Computed values

trigonal In2AlSb3 (P3m1, No. 156) / PBE / volume 34.2 Å³ per atom
GeBi3SbS7 (P3m1) / rVV10 / hole effective mass m_h* harmonically averaged over directions 0.398 m_e
In3GaTe4 (I422), -2.4% uniaxial strain along [001] / optB88-vdW / volume 32.6 Å³ per atom
Cd3GeSSe2Te, two-dimensional crystal / HSE06 (remark: doubtful: this k-mesh is coarse for a metal) / E_vac − E_F 4.46 eV
trigonal Zn6P3BrCl2 (P31m, No. 157) / r²SCAN+D3(BJ) / formation energy from the elements -0.55 eV atom⁻¹
monoclinic TaTiSiGe (Pm, No. 6) / PBEsol / average DOS within approximately ±0.2 eV of the Fermi level 0.539 states/eV per atom
auricupride (AuCu3), under biaxial strain of +0.8% in the (001) plane / EAM (force field) / volume 13.1 Å³ per atom; vs experiment: unstrained AuCu3 (Pm-3m): volume = 13.08 Å³/atom (diffraction)
wurtzite AlN (P63mc), -1.6% biaxial strain in the (10-10) plane / CHGNet 0.3.0+D3(BJ) (machine-learned potential) / elastic strain energy 4.232 meV atom⁻¹ / average of the two in-plane principal stresses (tension taken as positive) -4.159 GPa